First-principles data

Within r2SCAN, strontium calcium molybdenum oxide (Sr2CaMoO6) (Fm-3m, #225) is found to have a r2SCAN gap without the coupling of 2.46 eV. In experiments on Sr2CaMoO6 (P21/c), the optical gap is 2.7 eV (at room temperature, from the onset of optical absorption).